{"formula": "rhombohedral InGaS3(11-20) surface", "sg": "No. 161", "case": "9.5 Å slab", "expt.": "bulk InGaS3 (P61): band gap = 2.73 eV (imaging spectroscopic ellipsometry)", "xc": "HSE06@PBE", "calculated E_gap [eV]": 2.0}
{"formula": "MgZn3O4", "sg": "Amm2", "expt.": "Mg0.25Zn0.75O (alloy, wurtzite, P63mc): band gap = 3.8 eV (film, 300 K, optical absorption)", "xc": "HSE06@PBE", "calculated E_gap [eV]": 3.0}
{"formula": "monoclinic Bi2ScSbSe2Te4", "sg": "No. 6", "xc": "LDA", "calculated E_gap [eV]": 0.5}
{"formula": "wurtzite Si0.5Ge0.5(11-20) surface", "sg": "No. 186", "case": "5.9 Å thick hydrogen-passivated film", "expt.": "Si0.5Ge0.5 (alloy, amorphous): optical gap = 1.43 eV (film, hydrogenated a-Si,Ge:H, about 50 at.% Ge, magnetron sputtered, Tauc plot)", "xc": "GLLB-SC", "calculated E_gap [eV]": 3.5}
{"formula": "monoclinic Pb2SeSO6", "sg": "No. 6", "xc": "optB88-vdW", "calculated E_gap [eV]": 2.8}
{"formula": "rhombohedral ordered Mg0.5Zn0.5O(10-10) surface", "sg": "No. 166", "case": "4.3 Å slab", "expt.": "Mg0.5Zn0.5O (alloy, P63mc): band gap = 4.5 eV (film)", "xc": "PBEsol", "calculated E_gap [eV]": 0.9}
{"formula": "rhombohedral ordered Mg0.2Zn0.8S(11-20) surface", "sg": "No. 160", "case": "3.8 Å slab", "xc": "PBEsol+D3(BJ)", "calculated E_gap [eV]": 3.3}
{"formula": "orthorhombic PtPdGe2", "sg": "No. 31", "xc": "LDA", "calculated E_gap [eV]": 0.0}
{"formula": "tetragonal ordered Zr0.5Ti0.5O2(100) surface", "sg": "No. 119", "case": "7.8 Å slab", "expt.": "bulk Zr0.5Ti0.5O2 (alloy, Pbcn): band gap = 3.65 eV (diffuse reflectance at room temperature)", "xc": "PBE", "calculated E_gap [eV]": 2.9}
{"formula": "CuPt-ordered In0.5Ga0.5As(11-20) surface", "sg": "No. 160", "case": "6.3 Å slab", "expt.": "In0.5Ga0.5As (alloy): band gap = 0.8 eV (polycrystal, 100 K, direct, n = 5e16 to 2.5e18 cm-3, photoconductivity)", "xc": "HSEsol", "calculated E_gap [eV]": 0.9}
{"formula": "Sn2SeS3", "sg": "P-3m1", "case": "sheet, 1 layer", "xc": "PBE+D3(BJ)", "calculated E_gap [eV]": 1.2}
{"formula": "AuScSSe", "sg": "P3m1", "case": "sheet, 2 layers", "xc": "rSCAN", "calculated E_gap [eV]": 0.0}
{"formula": "trigonal Cu2InScO4(11-20) surface", "sg": "No. 164", "case": "6.5 Å slab", "xc": "HSE06", "calculated E_gap [eV]": 1.8}
{"formula": "tetragonal ordered Ba0.5Sr0.25Ca0.25TiO3", "sg": "No. 139", "xc": "HSE06", "calculated E_gap [eV]": 3.3}
{"formula": "hexagonal Cs(0001) surface", "sg": "No. 194", "case": "4.4 Å slab", "expt.": "bulk Cs (phase not stated): band gap = 0 eV (metallic, no gap)", "xc": "LDA", "calculated E_gap [eV]": 0.0}
{"formula": "trigonal AlBN2", "sg": "No. 156", "xc": "optB86b-vdW", "calculated E_gap [eV]": 4.2}